Calculated properties

Task: estimate the PBE0@PBE result for Y3GaO6 [R3].
Answer: calculated band-gap energy 6.49 eV
In the lab, Y3GaO6 (Cmc21) shows a band gap of 5.49 eV (powder, UV-visible absorption).